Calculated properties

DFT-PBEsol predicts that Ba2SnPbRh2Ge4 in Amm2 has a longitudinal sound speed in the polycrystalline material of 4.041 km/s, a polycrystalline shear wave velocity of 2.167 km/s and an elastic Debye temperature θD of 254.3 K.
SevenNet-l3i5 (machine-learned potential) predicts that orthorhombic Au2NiPd3Zn2 in Fmmm has a volume per atom of 15.2 Å3/atom.
r2SCAN+D3(BJ) gives a two-dimensional crystal of monoclinic GeSe6Sn2 in C2/m (2 layers) an energy of cleavage of 0.30 J/m^2.
DFT (r2SCAN) gives the Lu_Y defect (next to 6 S) in monoclinic S3Se2Y6 in C2/m (1 in 18) an energy of substitution of 0.43 eV.
r2SCAN+SOC gives the V_W (q = 0) defect (next to 8 W) in tetragonal Ta2TiW5 in I4/mmm (32-atom cell) a DOS within ~0.4 eV of EF of 0.860 states/eV per atom.
hybrid DFT (HSE06) predicts that a two-dimensional crystal of orthorhombic GeO in Imm2 (1 layer) has a theoretical minimum direct band gap of 3.914 eV and a hole effective mass (harmonic mean over directions) of 2.849 m0.
TM gives Na substituting for V in V in Im-3m (1 in 32) (remark: doubtful: it includes the strain energy of another functional's geometry) an energy of substitution of 4.00 eV.
HISS predicts that tetragonal CuGa4Y5(110) in P4/mmm (7.4 Å film) has a theoretical bandgap of 0.00 eV.
DFT-PBEsol predicts that orthorhombic AuSn in Pnma has a DOS within ~0.4 eV of EF of 0.408 states/eV per atom.
DFT-PBEsol predicts that trigonal O6PbRaTe(11-20) in P312 (8.3 Å film) has an ionization potential (IP) of 6.81 eV.
BLYP gives S substituting for O (site 2 of 3) in Ru2O5 in C2/c (1 in 20) (remark: doubtful: it includes the strain energy of another functional's geometry) an energy of substitution of 1.65 eV.
SevenNet-0 (machine-learned potential) gives monoclinic AgCuS2SiTe2Zn in C2 an arithmetic mean of the Voigt and Reuss shear moduli of 13.28 GPa, an aggregate Young's modulus Y (VRH) of 36.54 GPa, a highest Gamma-point phonon wavenumber of the calculated cell of 396.7 1/cm, an enthalpy of mixing ΔH_mix from the Fmm2 end members Cu2ZnSiS2Te2 and Ag2ZnSiS2Te2 of 1.503 meV per atom, a Poisson's ratio from the Hill-averaged bulk and shear moduli of 0.375 and a longitudinal sound speed in the polycrystalline material of 3.645 km/s.
vdW-DF3-opt1 gives the (010) surface of TaW2Mo in Imm2 (6.7 Å film) (remark: doubtful) a DOS within ~0.2 eV of EF of 1.002 states/eV per atom.
PET-OMat-S (machine-learned potential) predicts that Zr5TaRu8Ga2 in P2/m has an E_f of -0.61 eV/atom.
B3LYP gives scheelite-type CaMoO4 in I41/a a theoretical largest energy gap near the Fermi level of 5.152 eV and a theoretical HOMO-LUMO energy gap ΔEHL of 5.152 eV. In experiments on CaMoO4 (I41/a), the band gap is 3.87 eV (powder, optical band gap).
DFT (r2SCAN) predicts that ZrCo4Ge6 in I-42m has a theoretical bandgap of 0.00 eV.
BLYP predicts that orthorhombic In2SrY3(110) in Pmc21 (14.0 Å film) (remark: doubtful: it includes the strain energy of another functional's geometry) has a surface energy σ of 0.75 J/m^2.
DFT-PBEsol gives tetragonal MgZn2Zr(110) in P4/mmm (6.5 Å film) a surface energy σ of 1.35 J/m^2.
PET-OMAD-S (machine-learned potential) predicts that triclinic Ge3PbSi4Y6 in P1 has an E_f of -0.76 eV/atom.
hybrid DFT (HSE06) predicts that a two-dimensional crystal of PtS4Se2Sn2 (remark: doubtful) has an EA of 4.61 eV.
hybrid DFT (HSE06) gives the V_Cl (q = 0) defect (site 1 of 2) in tetragonal ordered CsCl0.75Br0.25 in I4/mmm (32-atom cell) a theoretical largest energy gap near the Fermi level of 4.507 eV, a theoretical HOMO-LUMO energy gap ΔEHL of 0.470 eV, a net μ_spin per cell of 1 μB and a highest spin moment of any atom of 0.012 μB.
DFT-PBEsol predicts that the V_Zn (q = 0) defect (site 3 of 4) in rhombohedral CdMg2O7Zn4 in R3m (42-atom cell, from the pure elements) has an energy of formation of 5.49 eV.
BEEF-vdW gives rhombohedral C3Nb2VW(11-20) in R3m (7.7 Å film) a DOS within ~0.2 eV of EF of 0.541 states/eV per atom.
r2SCAN+D3(BJ)+SOC predicts that Cd substituting for Pd (site 4 of 4) in Pd9ZnBi2 in P4/mmm (5.56% Cd) has a DOS within ~0.4 eV of EF of 0.387 states/eV per atom.